bismuthinite (Bi2S3) (Pnma)
functional: r2SCANh
bulk modulus B0: 28 GPa
measured: bulk modulus 36.6 GPa (pressure-volume equation of state)

bcc W
functional: rev-vdW-DF2
cell parameter a: 3.168 angstrom
measured: a = 3.165 Å (bcc, 298 K, average of several determinations, X-ray diffraction)

trirutile NiTa2O6
functional: AM05
local spin moment on Ni: 1.50 Bohr magnetons
measured: ordered moment 1.6 μB (for Ni, 1.5 K, neutron powder diffraction)

barite-type SrSO4
functional: HSE06+D3
average volume per atom: 12.6 A^3/atom
measured: volume 12.78 Å³/atom (diffraction)

K2ReH9 (P-62m)
functional: r2SCAN+D3
enthalpy of formation: -0.34 eV/atom

delafossite CuCrO2
functional: LDA
local spin moment on Cr: 2.01 Bohr magnetons
measured: ordered moment 2.8 μB (for Cr, give or take 0.2, the largest moment of an elliptical helix, at 5 K, by neutron diffraction, on a single crystal)

stannite-type Cu2ZnGeSe4
functional: PBE+D3
average volume per atom: 21.6 A^3/atom
measured: volume 21.73 Å³/atom (diffraction)

TiRh (P4/mmm)
functional: PBE+D3
cell parameter a: 2.925 angstrom
length of lattice vector c: 3.375 angstrom
measured: a = 4.173 Å (CuAu type)

CaCuP2O7 (P21/c)
functional: PBE+D3
remark: in its own antiferromagnetic order
net magnetic moment μ: 0.00 μB/atom

RbAuCl4 (C2/c)
functional: B3LYP
cell parameter a: 12.930 angstrom
b: 6.118 angstrom
length of lattice vector c: 10.546 angstrom
crystallographic angle β: 102.35 degrees
measured: b = 5.902 Å (crystal structure determination, on the paper's own axes)

ZrAu2 (I4/mmm)
functional: revPBE+D3
enthalpy of formation: -0.62 eV/atom

FeSO4 (Pnma)
functional: HSE06+D3
remark: D3 may have made this false
enthalpy of formation: -1.63 eV/atom
measured: FeSO4 (phase not stated): formation enthalpy -928.4 kJ/mol (298 K)

NaCl-type NdN
functional: revPBE+D3
cell parameter a: 5.123 angstrom
measured: a = 5.14 Å (NaCl type, structure type probable)

ZnTe (F-43m)
functional: LDA
cell parameter a: 5.996 angstrom
measured: a = 6.104 Å (300 K)

Fe2SiO4 (Pnma)
functional: LAK
remark: in its own antiferromagnetic order
net magnetic moment μ: 0.00 μB/atom

gamma-CuBr (F-43m)
functional: PBEsol
orientation-averaged shear modulus G: 12.8 GPa
isotropic modulus of elasticity E: 35.5 GPa
isotropic Poisson ratio ν: 0.392
elastic tensor component C11: 64.2 GPa
elastic tensor component C12: 50.1 GPa
elastic tensor component C13: 50.1 GPa
measured: C11 43.5 GPa, C12 34.9 GPa

spinel LiTi2O4 (Fd-3m)
functional: r2SCANh
local spin moment on Ti: 0.34 Bohr magnetons

Heusler Ni2MnSn
functional: LAK
cell parameter a: 6.135 angstrom
measured: a = 6.05 Å (L2_1 Heusler)

tetragonal KN3 (I4/mcm)
functional: revPBE
cell parameter a: 6.382 angstrom
length of lattice vector c: 7.532 angstrom
measured: a = 6.106, c = 7.07 Å

Pb2MnO4 (P-421c)
functional: PBEsol
average volume per atom: 14.9 A^3/atom
measured: volume 14.98 Å³/atom (diffraction)

CuAs2O4 (P42/mbc)
functional: HSE06
enthalpy of formation: -1.09 eV/atom

bismoclite (BiOCl)
functional: PBE+D3
remark: without LO-TO splitting
highest optical phonon frequency at Γ: 465 cm⁻¹

CsSbSe2 (P21/c), structure relaxed with r2SCAN+rVV10
functional: HISS
calculated lowest direct bandgap: 2.48 eV

PtS (P42/mmc)
functional: revPBE
cell parameter a: 3.557 angstrom
length of lattice vector c: 6.123 angstrom
measured: a = 3.47, c = 6.12 Å (cooperite)

Pd(IO3)2 (Pbca)
functional: HSE06
calculated lowest direct bandgap: 3.21 eV

hcp Sc
functional: revPBE+D3
elastic tensor component C33: 109 GPa
elastic tensor component C44: 33.5 GPa
elastic tensor component C66: 35.4 GPa
measured: C33 105.1 GPa (α, close-packed hexagonal, single crystal, 300 K), C44 27.2 GPa (α, close-packed hexagonal, single crystal, 300 K), C66 26.8 GPa (hcp, single crystal, 298 K)

Ta3N5 (Cmcm)
functional: B3LYP
enthalpy of formation: -1.21 eV/atom
measured: formation enthalpy -849.8 kJ/mol, or -1.101 eV/atom (powder, high-temperature oxide melt drop solution calorimetry)

Na3WO4Cl (P4/nmm)
functional: MS2
average volume per atom: 16.4 A^3/atom
measured: volume 16.83 Å³/atom (293 K, diffraction)

2H-MoSe2 (P63/mmc)
functional: rev-vdW-DF2
enthalpy of formation: -0.68 eV/atom
measured: formation enthalpy -234.2 kJ/mol (powder, 298.15 K, fluorine-combustion calorimetry)

orthorhombic PdSe2 (Pbca)
functional: vdW-DF-cx
enthalpy of formation: -0.28 eV/atom

CsCuZrS3 (Cmcm)
functional: revTPSS
cell parameter a: 3.761 angstrom
b: 15.536 angstrom
length of lattice vector c: 9.765 angstrom
measured: a = 3.781 Å (single crystal, 293 K, single-crystal X-ray diffraction, on the paper's own axes)

Ag8GeS6 (Pna21)
functional: revPBE
remark: it relaxed far from the starting structure
cell parameter a: 15.448 angstrom
b: 7.774 angstrom
length of lattice vector c: 10.947 angstrom
measured: a = 15.147, b = 7.469, c = 10.584 Å (powder X-ray diffraction, on the paper's own axes)